First-principles data

formula, symmetry, case, functional, volume [Å³ per atom], experiment
SiO2, #198, -, DFT-PBEsol, 15, volume 15.29 Å³/atom (diffraction)
Ru4RhCo3, #25, -2% biaxial strain in the (001) plane, SevenNet-l3i5 (machine-learned potential), 13, -
Nb2O5, Pmm2, -, DFT-PBEsol, 12, Nb2O5 (C2/c): volume 11.91 Å³/atom (diffraction)
CoNiSi4, #166, -2% biaxial strain in the (0001) plane, PET-OMat-S (machine-learned potential), 13, -